Task: estimate the r2SCAN+rVV10 result for monoclinic K$_2$CN$_2$(010) surface (space group C2/m, No. 12).
Answer: ionization potential (IP) 3.83 eV

Task: estimate the Boltzmann equation in r2SCAN result for monoclinic LiPrO$_2$ (space group P2$_1$/c, No. 14).
Answer: proportion of κ$_L$ due to wave-like phonon tunnelling at 300 K (Boltzmann equation, r2SCAN) 18.79 %, lattice thermal conductivity anisotropy κ$_{max}$/κ$_{min}$ at 300 K (r2SCAN) 1.32, r2SCAN phonon thermal conductivity κ$_{ph}$ in the direction of poorest heat conduction at 300 K 2.68 W/m·K, r2SCAN average phonon linewidth-to-frequency ratio at 300 K 6.2 % and orientation-averaged phonon thermal conductivity at 300 K from r²SCAN Boltzmann transport calculations 3.02 W/m·K

Task: estimate the TASK result for tetragonal CdZnSe$_2$ (space group P$\bar{4}$m2, No. 115).
Answer: calculated difference between the minimum direct gap and the fundamental gap with the TASK functional 0.00 eV

Task: estimate the DFT-r2SCAN result for orthorhombic Ca$_2$IrPdP$_2$ (space group Pmc2$_1$, No. 26).
Answer: net spin moment 0.00 μB per atom

Task: estimate the DFT-HSE06 result for GaSbO4 (space group P21/c).
Answer: calculated smallest direct gap 3.10 eV

Task: estimate the DFT-PBEsol result for rhombohedral HfZrN$_2$(10$\bar{1}$4) surface (space group R$\bar{3}$m, No. 166).
Answer: electron work function 2.33 eV

Task: estimate the DFT-r2SCAN result for orthorhombic YMn2B6 (space group #71).
Answer: formation energy -0.57 eV atom⁻¹

Task: estimate the DFT-r2SCAN result for orthorhombic Mn$_4$Fe$_3$Al (space group Fmmm, No. 69).
Answer: modulus of rigidity (G) 75 GPa and tensile modulus 187 GPa

Measurements on P2O5 (amorphous) find a shear modulus of 12.1 GPa and a Young's modulus of 31.3 GPa (293 K).
Q: What does r2SCAN+rVV10 give for o'-P2O5 (space group Pnma)?
A: The modulus of rigidity (G) is 44 GPa and the tensile modulus is 101 GPa.

Task: estimate the DFT-r2SCAN result for hexagonal LiYbPb (space group P$\bar{6}$m2, No. 187).
Answer: formation energy -0.59 eV atom⁻¹

Q: What does DFT-r2SCAN give for ScTiAs (space group I4/mmm)?
A: The compression modulus is 112 GPa.

Task: estimate the PBEsol with the coupling to phonons result for Ho2NiSi (space group Amm2).
Answer: Sommerfeld constant γ 8.45 mJ/(mol K²)

Task: estimate the r2SCAN+rVV10 result for sphalerite-type CdSe.
Answer: highest AO figure of merit for longitudinal acoustic waves 13.82 10⁻¹⁵ s³/kg, Brillouin figure (n⁷p²/ρv)_max 21.0 10⁻⁹ m² s/kg, pressure dependence of the mean index of refraction d⟨n⟩/dP -6.77 10⁻³ per GPa and maximum stress-optic constant C 32.51 per TPa

Q: What does DFT-r2SCAN give for K2Zn2O3 (space group P21/c)?
A: The formation energy is -1.55 eV atom⁻¹.

As measured, Ba3GeO (Pnma) has a thermal conductivity of 0.77 W/(m K) (polycrystal, 80.4% dense, 300 K, less the electrons' part, laser flash).
Task: estimate the Boltzmann equation in r2SCAN result for orthorhombic Ba$_3$GeO (space group Pnma, No. 62).
Answer: r2SCAN coherence fraction κ$_C$/(κ$_P$ + κ$_C$) at 300 K 22.19 %, κ$_L$,max/κ$_L$,min at 300 K (r2SCAN, BTE) 1.09, smallest principal value of the lattice thermal conductivity tensor at 300 K from the Boltzmann transport equation with r²SCAN 1.06 W/m·K, r2SCAN average phonon linewidth-to-frequency ratio at 300 K 5.5 % and orientation-averaged phonon thermal conductivity at 300 K from r²SCAN Boltzmann transport calculations 1.11 W/m·K

Q: What does Boltzmann transport with scattering in proportion to the density of states (r2SCAN's bands fitted to HSE06's, with spin-orbit coupling) give for GeTe (space group Pnma) (temperature: 900, bands: hse06, doping: 20)?
A: The thermoelectric power for 10²⁰ electrons/cm³ at 900 K assuming a relaxation time inversely proportional to the density of states is -132 uV/K and the Seebeck coefficient at 900 K and a hole concentration of 10²⁰ cm⁻³ (scattering rate proportional to the DOS) is 142 uV/K.